Simulation summary

BaCaSn2O6 (space group Pmm2) was studied in DFT-PBEsol, where its me* equals 0.19 m₀.
Within PBE+U, Mn2CrVO6 (space group P2_1/m) is found to have a highest spin magnetic moment among all atomic sites of 4.580 μB.
LiTlSn2As4 (space group I-4) (at 3 GPa) was studied in DFT-PBE, where its theoretical bandgap equals 0.15 eV.
InGa3Al2N6 (space group Cm) was studied in DFT (r2SCAN), where its d_min(In–first shell) equals 2.084 angstrom and its longest In–neighbour distance in the first coordination sphere equals 2.129 angstrom.
Within r2SCAN+rVV10, GeTa4C4Sn (space group P3m1) (remark: doubtful: it includes the strain energy of another functional's geometry) is found to have an E_f of 0.09 eV atom⁻¹.
Sc2Ru3Cu3C2 (space group P4mm) was studied in DFT (r2SCAN) (remark: doubtful: it includes the strain energy of another functional's geometry), where its energy per atom referenced to the P-4m2 atomic arrangement equals -12.05 meV per atom.
Within DFT (LDA), Pb3Ti2S7 (space group I4/mmm) (remark: doubtful: it includes the strain energy of another functional's geometry) is found to have an E_f of -1.03 eV atom⁻¹.
Within DFT-PBE, La2FeAlO6 (space group P4/mmm) is found to have a unit cell dimension a of 3.818 angstrom, a cell length c of 7.712 angstrom, a ρ_calc of 6.745 g/cc, a ⟨dNN⟩ of 2.063 angstrom, a d_min(Fe–first shell) of 1.909 angstrom and a longest Fe–neighbour distance in the first coordination sphere of 1.961 angstrom.
Within DFT-PBE, β-silicon nitride (space group P6_3/m) (+3.6% uniaxial strain along [1-100]) is found to have a low-frequency dielectric constant of 8.3. When unstrained Si3N4 (P63/m) is measured, the static permittivity is 7.9 (ceramic, hot-pressed, at 10 GHz).
Within PET-OMat-S (machine-learned potential), Zr2GeSiS2 (space group P-4m2) is found to have an E_f of -1.19 eV atom⁻¹.
Within DFT-PBE, tungsten phosphide (space group P-6m2) is found to have a volume of 14.7 A^3/atom. Measurements on WP (Pnma) find a volume of 14.39 Å³/atom (diffraction).
KLaHf2O6 (space group Amm2) was studied in DFT (r2SCAN), where its E_f equals -3.65 eV atom⁻¹.
Within DFT (r2SCAN), Ba2TiSnO6 (space group Pmm2) (+1.6% uniaxial strain along [001]) is found to have a theoretical direct gap Eg,dir of 3.099 eV.
TiMo2Si2C5 (space group R3m) was studied in vdW-DF2, where its volume equals 12.7 A^3/atom.
Within DFT-PBE, ZrTiO4 (space group Cmmm) (remark: without LO-TO splitting) is found to have a highest-frequency Γ mode without LO–TO splitting of 761 cm-1. Experiment gives ZrTiO4 (alloy, Pbcn) a highest zone-centre phonon of 799 cm⁻¹ (Raman spectroscopy).
hexagonal lanthanum oxide (-1% uniaxial strain along [0001]) was studied in DFT-PBE, where its E(ε) − E(0) equals 0.535 meV per atom and its axial stress under uniaxial loading (tensile positive) equals -0.903 GPa.
Within DFT-PBEsol, MoSiC2 (space group P3m1) (remark: without LO-TO splitting) is found to have a highest-frequency Γ mode without LO–TO splitting of 804 cm-1.
CdMgSSe (space group P3m1) (+1% uniaxial strain along [1-100]) was studied in PBE+D4, where its me* equals 0.16 m₀.
Zr5HfN6 (space group Pmmm) was studied in DFT-PBEsol, where its electronic DOS in a window of about ±0.4 eV centered on the Fermi energy equals 0.309 states/eV per atom.
TiF2Cl2 (space group Cmmm) (+1% biaxial strain in the (010) plane, other dimensions held) was studied in rev-vdW-DF2, where its theoretical direct gap Eg,dir equals 1.267 eV.
rock-salt scandium nitride (space group Fm-3m) (+3% biaxial strain in the (001) plane) was studied in DFT-PBEsol, where its frequency of the lowest Γ-point optical mode (negative values denote imaginary frequencies) equals 199.9 cm-1.
Within DFT-PBEsol, SnSi3C4 (space group P-43m) (-0.5% biaxial strain in the (111) plane) (remark: without LO-TO splitting) is found to have a highest-frequency Γ mode without LO–TO splitting of 789 cm-1.
Sn2PtS5Se (space group P3m1) (+0.5% uniaxial strain along [0001]) was studied in PBE+D3(BJ), where its unit cell dimension a equals 3.658 angstrom, its cell length c equals 16.51 angstrom, its ρ_calc equals 5.833 g/cc, its ⟨dNN⟩ equals 2.535 angstrom, its d_min(Sn–first shell) equals 2.577 angstrom and its longest Sn–neighbour distance in the first coordination sphere equals 2.675 angstrom.
Within HSEsol, sodium arsenide (space group Fm-3m) is found to have a theoretical bandgap of 0.82 eV.
Si2GeO6 (space group C222) (+0.75% biaxial strain in the (001) plane) was studied in DFT-PBEsol, where its theoretical bandgap equals 4.56 eV.
Within DFT-PBE, RuCo5 (space group Amm2) (-1.5% biaxial strain in the (100) plane) is found to have an electronic DOS in a window of about ±0.2 eV centered on the Fermi energy of 1.139 states/eV per atom, a DOS spin polarization near EF of -13.35 % and a highest spin magnetic moment among all atomic sites of 1.653 μB.
Li2CdPb (space group F-43m) was studied in PBE+D3(BJ), where its electronic DOS in a window of about ±0.2 eV centered on the Fermi energy equals 0.169 states/eV per atom.
Ag3Zn (space group Pm-3m) was studied in PET-OMat-S (machine-learned potential), where its frequency of the lowest Γ-point optical mode (negative values denote imaginary frequencies) equals 93.70 cm-1.
Within HSE06@PBE, SiO2 (space group C2) is found to have a theoretical bandgap of 7.49 eV. As measured, SiO2 (quartz, P3121) has a band gap of 9.0 eV (approximate).
Within DFT-PBEsol, a sheet of Zr2VWSe8 (+1.2% biaxial strain in its plane) (remark: not the ground state) is found to have an electronic DOS in a window of about ±0.2 eV centered on the Fermi energy of 0.589 states/eV per atom, a DOS spin polarization near EF of 35.88 %, an E(ε) − E(0) of 2.484 meV per atom and a mean in-plane 2D stress (positive = tensile) of 0.909 N/m.
4H-zinc sulfide (+1.5% biaxial strain in the (0001) plane, other dimensions held) was studied in DFT (LDA), where its me* equals 0.17 m₀. Measurements on unstrained ZnS (phase not stated) find an electron mass of 0.28 m_e (at Γ).
IrCo3GeSi3 (space group R3) (at 4.5 GPa) was studied in SevenNet-l3i5 (machine-learned potential), where its volume equals 11.7 A^3/atom.